Calculated properties

compound & symmetry & case & theory & remark & calculated band gap [eV] & measured \\
\hline
Zr$_2$SnS$_5$Te & No. 1 & - & HISS+SOC & - & 1.01 & - \\
SrIn2O4 & P21/m & - & r²SCAN0 & - & 4.73 & SrIn2O4 (tunnel structure, Pnma): band gap = 3.6 eV \\
In$_5$N$_2$PSb$_2$ & No. 8 & - & HSE06 hybrid DFT & - & 0.00 & - \\
ZnPt$_5$ & No. 12 & - & HSE06 hybrid DFT & - & 0.00 & - \\
Cs$_2$CaClI$_3$ & No. 71 & - & HSE06 hybrid DFT & - & 5.13 & - \\
LiScAuGa & No. 216 & - & QSGW & - & 0.71 & - \\
ordered TaW$_{0.5}$Mo$_{0.5}$N$_2$ & No. 156 & - & SCAN & - & 0.00 & - \\
ordered PbS$_{0.5}$Se$_{0.5}$ & No. 12 & - & HSE06 hybrid DFT & - & 0.86 & PbS0.5Se0.5 (alloy, Fm-3m): band gap = 0.33 eV (300 K) \\
ordered BeSn$_{0.5}$Si$_{0.5}$P$_2$ & No. 82 & - & DFT (PBEsol) & - & 0.76 & - \\
CuTlTe2 & I-42d & -1.5% biaxial strain in the (001) plane & DFT-LDA & - & 0.00 & unstrained CuTlTe2 (phase not stated): band gap = 0.9 eV \\
AlB$_7$N$_8$ & No. 156 & (0001) plane strained biaxially by +1%, remaining dimensions unchanged & MGGAC & - & 4.26 & - \\
ordered Ge$_{0.25}$Si$_{0.75}$ & No. 10 & - & HSE06 hybrid DFT & - & 1.05 & - \\
ordered TaMo$_{0.5}$W$_{2.5}$ & No. 115 & - & PBEsol+DMFT & - & 0.00 & - \\
Ca$_4$NBiTe & No. 63 & - & vdW-DF-cx & - & 0.65 & - \\
In2MnCdF6 & Fm-3m & on the lattice of In2MnZnF6 & PBEsol+DMFT & - & 3.52 & - \\
MgY$_3$N & No. 221 & in the unit cell of MgSc$_3$N & DFT-LDA & - & 0.00 & - \\
CaZnPN & P4/nmm & on the lattice of CaNiPN & vdW-DF-cx & - & 0.00 & - \\
monoclinic Ga2S3 & Cc & at 8 GPa & DFT-LDA & - & 1.93 & Ga2S3 (Cc) at ambient pressure: band gap = 3.4 eV \\
ordered Ga$_{0.5}$Al$_{0.5}$N & No. 115 & +0.8% equibiaxial strain in (001) & HSE06 hybrid DFT & - & 4.07 & - \\
Sr$_3$InO & No. 221 & - & v2-sregTM & - & 0.00 & - \\
Ba$_2$PtSe & No. 166 & - & mBJ & - & 2.09 & - \\
GdSiO & No. 12 & - & HSE06 hybrid DFT & - & 1.11 & - \\
SnHfV2S8 & P2/m & on the lattice of SnHfNb2S8 & HSE06+D3(BJ) & doubtful: the cell isn't fully relaxed & 0.00 & - \\
AuBr & No. 12 & in the unit cell of AuI & DFT-LDA & - & 0.62 & - \\